Calculated properties

We ran r2SCAN+D3(BJ) on SnSeTe (P63mc) and found that its mean atomic volume is 28 Å^3/atom.

We ran PBEsol on Cd3S2Se (P3m1) and found that its E$_{f}$ is -0.6 eV per atom.

We ran r2SCAN on TiSi3O8 (Fmm2) and found that its mean atomic volume is 19 Å^3/atom.

When TlInNP (R3m) is calculated with r2SCAN+SOC, the electronic density of states at the Fermi level N(E$_{F}$) is 0.157 states/eV per atom.

We ran PBEsol on Pb$_{2}$SnTiO$_{6}$ (P4mm) (remark: without LO-TO splitting) and found that its ω$_{max}$(Γ) is 749 cm^-1.

When Hg$_{3}$BN$_{3}$ (P4/mmm) is calculated with HSE03, the computed VBM–CBM gap is 0.0 eV.

When InCrO$_{3}$ (R3c) is calculated with PBE, the electron effective mass m* is 0.38 m0.

We ran r2SCAN on Sn$_{2}$Sb$_{2}$Se$_{5}$ (Cm) (-1% uniaxial strain parallel to [100]) and found that its unit-cell parameter a is 13.09 Å, its b is 5.867 Å, its c-axis length is 9.320 Å, its D$_{calc}$ is 5.639 g/cm^3, its avg. NN distance r$_{NN}$ is 2.738 Å and its shortest Se–X distance (X in the first shell) is 2.668 Å.

When TaNbTiN$_{3}$ (P-6m2) (-1% uniaxial strain parallel to [11-20]) is calculated with PBEsol, the density of states within about 0.4 eV of the Fermi energy is 0.355 states/eV per atom.

Measurements on unstrained CuAlO2 (P63/mmc) find a volume of 9.99 Å³/atom (diffraction). When 2H-CuAlO$_{2}$ (P6$_{3}$/mmc) (+1% equibiaxial strain in (0001)) is calculated with PBEsol, the mean atomic volume is 10 Å^3/atom.

We ran PET-OMat-S (machine-learned potential) on Al$_{4}$FeHgSe$_{8}$ (F$\bar{4}$3m, no. 216) and found that its E$_{f}$ is -0.6 eV per atom.

We ran r2SCAN+D3(BJ)-ATM on a sheet of TiSeTe (on the lattice of HfSeTe) and found that its ionization potential is 5.1 eV.